Task: estimate the SCAN result for Ag2InTaO5 in P4mm (at 10 GPa).
Answer: calculated band gap 0.0 eV

Q: What does DFT-PBEsol give for KAlSTe in #25 (at 3 GPa)?
A: The electronic density of states near the Fermi level (within about 0.2 eV) is 0.035 states/eV per atom.

Task: estimate the DFT-PBE result for NaSb3O9 in P6/mmm.
Answer: calculated band gap 0.0 eV

Q: What does DFT-PBEsol give for ScInGaAlO<sub>6</sub> in #146 (+3% biaxial strain in the (0001) plane)?
A: The average of the two in-plane principal stresses (tension taken as positive) is 11.18 GPa.

Task: estimate the revPBE result for Na4IrO4 in I4/m (remark: doubtful: it includes the strain energy of another functional's geometry).
Answer: heat of formation -1.2 eV atom⁻¹

Q: What does PBE+U give for CoTlCrO4 in Imma?
A: The heat of formation is -1.6 eV atom⁻¹.

Q: What does DFT-PBEsol give for AuInSe<sub>2</sub> in #156?
A: The electronic density of states near the Fermi level (within about 0.2 eV) is 0.181 states/eV per atom and the mean Fermi velocity ⟨v<sub>F</sub>⟩ is 3.442 10⁵ m/s.

Task: estimate the HSE06@PBE result for Ba<sub>2</sub>YTaO<sub>6</sub> in #225 (-2% uniaxial strain along [110]).
Answer: calculated lowest direct band-gap energy E<sub>dir</sub> 5.052 eV
In the lab, unstrained Ba2YTaO6 (Fm-3m) shows a band gap of 4.6 eV (powder, diffuse reflectance).

Q: What does B3LYP give for SrPbZrHfO<sub>6</sub> in #6?
A: The calculated lowest direct band-gap energy E<sub>dir</sub> is 5.023 eV.

Q: What does PBE0@PBE give for a sheet of PbSnO2 (+4% biaxial strain in its plane) (remark: doubtful)?
A: The IP is 6.4 eV.

Task: estimate the DFT-r2SCAN result for Fe<sub>3</sub>TlTe<sub>3</sub> in #176 (+2% uniaxial strain along [0001]).
Answer: electronic density of states near the Fermi level (within about 0.4 eV) 0.649 states/eV per atom, DOS spin polarization near E<sub>F</sub> -0.70 % and largest local spin magnetic moment μ<sub>spin</sub> 2.476 Bohr magnetons

Task: estimate the DFT-PBEsol result for Ca2CuFeO4 in P4/mmm (+3.6% biaxial strain in the (001) plane).
Answer: electronic density of states near the Fermi level (within about 0.2 eV) 0.405 states/eV per atom, DOS spin polarization near E<sub>F</sub> -62.82 %, largest local spin magnetic moment μ<sub>spin</sub> 3.005 Bohr magnetons, E<sub>strain</sub> 29.82 meV atom⁻¹ and average of the two in-plane principal stresses (tension taken as positive) 12.25 GPa

Q: What does PBE+D3(BJ) give for CdGePAs in #160 (at 2 GPa)?
A: The atomic volume is 24 Å³ per atom.

Task: estimate the PET-OMat-S (machine-learned potential) result for ordered Ta<sub>0.5</sub>Nb<sub>0.5</sub>N in #156.
Answer: heat of formation -0.7 eV atom⁻¹

Q: What does DFT-PBE give for K<sub>3</sub>CuCr<sub>2</sub>O<sub>8</sub> in #164 (remark: doubtful: it includes the strain energy of another functional's geometry)?
A: The heat of formation is -1.8 eV atom⁻¹.

Q: What does DFT-PBE give for SrAl<sub>2</sub>ZrO<sub>6</sub> in #44 (at 6 GPa)?
A: The atomic volume is 10 Å³ per atom.

Q: What does PBE+D3(BJ) give for α-MgCl2 in R-3m (-1.2% biaxial strain in the (0001) plane)?
A: The E<sub>strain</sub> is 1.843 meV atom⁻¹ and the average of the two in-plane principal stresses (tension taken as positive) is -1.093 GPa.

Task: estimate the PBE+D3(BJ) result for Nb2S3Se in P3m1.
Answer: heat of formation -1.1 eV atom⁻¹

Q: What does DFT-HSE06 give for ScOH in #70?
A: The calculated lowest direct band-gap energy E<sub>dir</sub> is 3.408 eV.

Q: What does WC give for Pd<sub>3</sub>Fe in #12 (on the lattice of Ni3Fe)?
A: The calculated band gap is 0.0 eV.
In the lab, unstrained Pd3Fe (Pm-3m) shows a band gap of 0 eV (a metal, no gap).

Q: What does DFT-PBE give for ordered Sn<sub>0.25</sub>Si<sub>0.75</sub>S<sub>2</sub> in #5 (+3.6% shear strain between [010] and [001])?
A: The mean nearest-neighbour distance is 2.173 Å, the shortest center-to-vertex distance in the Si coordination polyhedron is 2.136 Å and the d<sub>max</sub> from Si to its first coordination shell is 2.171 Å.

Q: What does RPBE give for PbMg3S2Se2 in Cmmm?
A: The m<sub>e</sub>* is 0.21 m_0.

Q: What does DFT-r2SCAN give for Cd<sub>3</sub>S<sub>2</sub>Se in #156?
A: The heat of formation is -0.8 eV atom⁻¹.

Task: estimate the DFT-PBEsol result for zinc-blende FeN (-2.4% biaxial strain in the (001) plane).
Answer: electronic density of states near the Fermi level (within about 0.2 eV) 0.652 states/eV per atom, mean Fermi velocity ⟨v<sub>F</sub>⟩ 3.560 10⁵ m/s, E<sub>strain</sub> 6.924 meV atom⁻¹ and average of the two in-plane principal stresses (tension taken as positive) -4.724 GPa